tetragonal Mg2ScSn [#123] (at 4 gigapascals) was studied in BEEF-vdW, where its volume equals 20.7 Å³ per atom.
monoclinic CSi2 [#10] was studied in HSE06 hybrid DFT, where its volume equals 12.8 Å³ per atom.
trigonal Ga3InPSb3 [#156] (+2% uniaxial deformation along [0001]) was studied in HSE12+SOC, where its volume equals 28.3 Å³ per atom.
rhombohedral C3Nb3Zr [#160] (at 3 gigapascals) was studied in r2SCAN meta-GGA, where its volume equals 12.8 Å³ per atom.
Within r2SCAN meta-GGA, orthorhombic BFe [#63] is found to have a volume of 8.1 Å³ per atom. As measured, BFe (Pnma) has a volume of 8.23 Å³/atom (300 K, diffraction).
PtNi5 [P-6m2] (+1.5% biaxial strain in the (0001) plane) was studied in PET-OMat-S (machine-learned potential), where its volume equals 12.1 Å³ per atom.
Within r2SCAN meta-GGA, Cd4MgBeSe5Te [Cm] is found to have a volume of 27.3 Å³ per atom.
monoclinic Bi2SSb2SeTe4 [#8] was studied in MACE-MPA-0+D3(BJ) (machine-learned potential), where its volume equals 30.3 Å³ per atom.
γ-CuTi (biaxially strained by -1.2% in the (100) plane) was studied in r²SCAN+D3(BJ)-ATM, where its volume equals 13.8 Å³ per atom. When unstrained CuTi (P4/nmm) is measured, the volume is 14.22 Å³/atom (diffraction).
Within PET-OMat-S (machine-learned potential), hexagonal Al3Ti [#194] is found to have a volume of 15.9 Å³ per atom.
Within HISS, tetragonal As2Ca2Mn3O2 [#119] is found to have a volume of 17.4 Å³ per atom.
trigonal LiNaS4Ta2 [#164] (biaxially strained by -1% in the (0001) plane) was studied in r2SCAN meta-GGA, where its volume equals 16.4 Å³ per atom.
Within PBE0, rhombohedral Hg3MgTe5Zn [#160] is found to have a volume of 33.7 Å³ per atom.
Within DFT (PBEsol), rhombohedral F6IrZn [#148] is found to have a volume of 12.6 Å³ per atom.
tetragonal HfSe4Si [#141] was studied in HSE06 hybrid DFT, where its volume equals 24.3 Å³ per atom.
monoclinic Na2Pb2S3 [#12] was studied in r2SCAN meta-GGA, where its volume equals 28.7 Å³ per atom.
Within DFT-LDA, α-OPb (+3% uniaxial deformation along [001]) is found to have a volume of 19.3 Å³ per atom. In the lab, unstrained OPb (P4/nmm) shows a volume of 19.64 Å³/atom (2 K, diffraction).
Within PET-OMat-S (machine-learned potential), trigonal AsGaIn2N2 [#156] is found to have a volume of 18.4 Å³ per atom.
Within AM05, CaIrSn [P4/nmm] (at 6 GPa) is found to have a volume of 21.0 Å³ per atom.
rhombohedral As4BGa2In [#160] was studied in HISS, where its volume equals 21.5 Å³ per atom.
Within r²SCAN+D3(BJ), 2H-NbS2 [P63/mmc] (+3% uniaxial strain along [11-20]) is found to have a volume of 19.5 Å³ per atom.
Within r2SCAN meta-GGA, LiNbO3-type ZnTiO3 [R3c] (-0.8% uniaxial strain along [1-100]) is found to have a volume of 10.2 Å³ per atom.
tetragonal InV2 [#139] was studied in DFT (PBEsol), where its volume equals 15.5 Å³ per atom.
gamma-Si3N4 [Fd-3m] (+1.5% uniaxial strain along [111]) was studied in GFN1-xTB (tight binding), where its volume equals 9.1 Å³ per atom. In the lab, unstrained Si3N4 (P63/m) shows a volume of 10.39 Å³/atom (150 K, diffraction).